- AlAuAsI (R3m), (0001) plane strained biaxially by -0.8%: GGA-PBE lattice parameter a 4.147 Å, lattice constant c 22.66 Å, ρ 6.282 g cm⁻³, mean distance to the closest neighbouring atom 2.503 Å, minimum first-shell distance around Au 2.416 Å, maximum distance from Au to its first-shell neighbors 2.416 Å
- In2Al2As2SbP (Pm), +2% biaxial strain in the (100) plane, other dimensions held: GGA-PBE energy difference ΔE with respect to the unstrained lattice 8.034 meV per atom, average in-plane stress (tensile positive) 2.280 GPa
- YAlO3 (P3m1), (0001) plane strained biaxially by +2%: GGA-PBEsol lattice parameter a 3.382 Å, lattice constant c 6.000 Å, ρ 4.578 g cm⁻³, mean distance to the closest neighbouring atom 1.980 Å, minimum first-shell distance around Al 1.779 Å, maximum distance from Al to its first-shell neighbors 1.960 Å [expt.: unstrained YAlO3 (orthorhombic perovskite, Pnma): density 5.35 g/cm³]
- SnGeSi4N8 (Pm): rVV10 (remark: doubtful) hole effective mass (harmonic mean over directions) 1.637 m_0
- GaInAsSb (Pm), under +1.5% shear between [100] and [010]: GGA-PBE energy difference ΔE with respect to the unstrained lattice 0.488 meV per atom, shear stress τ 0.380 GPa
- ZrTiSe4 (Pmmn): LDA (remark: doubtful: it relaxed to a cell whose proportions differ from the given one's by over 8%) volume per atom 24 Å³/atom [expt.: ZrTiSe4 (P2/m): volume 23.13 Å³/atom (diffraction)]
- Pb2ZrBaO7 (Imma): SevenNet-l3i5+D3(BJ) (machine-learned potential) (remark: without LO-TO splitting) maximum zone-center phonon frequency (no LO-TO splitting) 701 cm-1
- TaTe2 (R-3m): vdW-DF2 volume per atom 32 Å³/atom [expt.: TaTe2 (C2/m): volume 26.32 Å³/atom (diffraction)]
- Co2NiSi6 (P-3m1), -1.5% biaxial strain in the (0001) plane, other dimensions held: r2SCAN+rVV10 N(E) within ~0.2 eV of EF 0.198 states/eV per atom
- TiMoCo4 (F-43m), +0.5% uniaxial strain along [111]: GGA-PBEsol N(E) within ~0.2 eV of EF 1.749 states/eV per atom, energy difference ΔE with respect to the unstrained lattice 0.283 meV per atom, uniaxial stress (tension positive) 1.869 GPa
- Al5Co2Pt3 (C2/m): GGA-PBEsol (remark: doubtful: it includes the strain energy of another functional's geometry) E_form -0.8 eV per atom
- Zn2SnGeO6 (R3): LDA lattice parameter a 5.101 Å, lattice constant c 13.63 Å, ρ 6.778 g cm⁻³, mean distance to the closest neighbouring atom 1.932 Å, minimum first-shell distance around Ge 1.876 Å, maximum distance from Ge to its first-shell neighbors 1.950 Å